DFT results

As₂BaGa₂ (space group P2₁/c) (-4.5% isotropic strain within the (010) plane) was studied in PBEsol, where its average volume per atom equals 24.0 Å3/atom. When unstrained As2BaGa2 (P21/c) is measured, the volume is 25.62 Å³/atom (200 K, diffraction). Within RPBE, ordered Ga₀.₅Sc₀.₅N (space group P4/mmm) is found to have an average volume per atom of 11.1 Å3/atom. Within optB88-vdW, BiS₄SbSn (space group I4̄m2) (P = 2 GPa) is found to have an average volume per atom of 25.7 Å3/atom. ordered GeSb₂Se₁.₅Te₂.₅ (space group R3m) was studied in rev-vdW-DF2, where its average volume per atom equals 29.1 Å3/atom.